Simulation summary

Compound, Space group, Case, Functional, Remark, Result, experimental value
KH2PO3S, Cm, +1% isotropic strain within the (001) plane, LAK, -, average electron effective mass 0.44 m₀, -
CrMnAs2, Pmn2_1, -, r2SCAN, -, density of electronic states g(E) within roughly 0.2 eV on either side of the Fermi level 0.560 states/eV per atom; spin polarisation near the Fermi level -29.47 %; largest local spin magnetic moment μ_spin 2.545 μB, -
CuSnBi, I4mm, -, HSE06, doubtful: it includes the strain energy of another functional's geometry, E_f 0.15 eV per atom, -
Mg4NiO5, C2/m, parallel (FM) spin order, DD-RSH-CAM, -, net magnetization 0.20 μ_B/atom, -
ordered Si0.125Ge0.875, P-4m2, at 1.5 GPa, PET-OMat-S (machine-learned potential), -, cell volume per atom 22.9 Å³ per atom, -
Rb2Ge2Se5, P21/c, -, HSE06, -, average electron effective mass 0.40 m₀, -
chalcopyrite AgInTe2, -, at 3 GPa, HSE12, -, calculated min. direct gap 1.409 eV, "AgInTe2 (I-42d) at ambient pressure: smallest direct gap = 1.12 eV (300 K, absorption)"
Pb3Si3C8, R3m, on the lattice of Ge3Si3C8, r2SCAN, -, calculated band gap 0.00 eV, -
Mn3Sn, P6_3/mmc, +3.6% shear deformation between [0001] and [1-100], LDA, -, density of electronic states g(E) within roughly 0.2 eV on either side of the Fermi level 1.448 states/eV per atom; spin polarisation near the Fermi level 54.56 %; largest local spin magnetic moment μ_spin 1.426 μB, "unstrained Mn3Sn (P63/mmc): ordered moment = 3 μB (for Mn, by neutron diffraction)"
CaPb2Se3, I4/mmm, -, HSE06, -, cell volume per atom 28.5 Å³ per atom, -
C6H3F5O3Se, P-1, at 0.5 GPa, rVV10, -, cell volume per atom 11.0 Å³ per atom, -
ordered TiCoSi0.5Ge0.5, Pm, "ordered, space group Pm, 58% unlike pairs", r2SCAN+rVV10, doubtful: it includes the strain energy of another functional's geometry, energy relative to the Pmc21 ordering with 25% unlike pairs -0.301 meV per atom, -
WCo5, Amm2, using the WIr5 cell parameters, r2SCAN, -, density of electronic states g(E) within roughly 0.2 eV on either side of the Fermi level 0.881 states/eV per atom; spin polarisation near the Fermi level -46.02 %; largest local spin magnetic moment μ_spin 2.126 μB, -
ZnN6, C2, -, r2SCAN, -, directionally averaged hole effective mass (harmonic mean) 1.699 m₀, -
C5H10N2O7P2, P-1, -, r2SCAN0, -, calculated min. direct gap 7.261 eV, -
CdI2, -, two-dimensional structure, LDA, -, ionisation energy 6.41 eV, -
NiAs-type IrSn, P63/mmc, -0.75% biaxial strain in the (11-20) plane, PET-OMAD-S (machine-learned potential), -, strain-induced change in total energy 1.084 meV per atom; average in-plane stress (tensile positive) -1.301 GPa, -
Mn5Ni, P-62m, -, SevenNet-l3i5 (machine-learned potential), without LO-TO splitting, highest phonon wavenumber at q = 0 (without LO–TO splitting) 304 cm-1, -
CaCrNiAs2, I-4m2, 120° spin spiral, PBEsol, -, density of electronic states g(E) within roughly 0.4 eV on either side of the Fermi level 0.718 states/eV per atom; largest local spin magnetic moment μ_spin 1.077 μB, -
RuNi2Pt2Pd, P4/mmm, -1% isotropic strain within the (001) plane, r2SCAN, -, density of electronic states g(E) within roughly 0.2 eV on either side of the Fermi level 1.286 states/eV per atom; spin polarisation near the Fermi level -45.53 %; largest local spin magnetic moment μ_spin 0.830 μB, -
BaSrLuFeO6, F-43m, -, r2SCAN, doubtful, directionally averaged hole effective mass (harmonic mean) 1.584 m₀, -
AgAlSiSe4, I-4, -, PBEsol, -, directionally averaged hole effective mass (harmonic mean) 0.974 m₀; Hill-averaged shear modulus GH 20.82 GPa; Hill Young's modulus EH 52.89 GPa; c11 55.83 GPa; c12 24.18 GPa, -
Ni2Cu4Al9, P-3m1, at 20 GPa, WC, -, density of electronic states g(E) within roughly 0.4 eV on either side of the Fermi level 0.208 states/eV per atom, -
ordered PtS1.6Se0.4, P-3m1, uniaxial strain ∥ [1-100]: +3%, r2SCAN+D3(BJ), -, strain-induced change in total energy 8.325 meV per atom; σ_uniaxial (tensile > 0) 4.802 GPa, -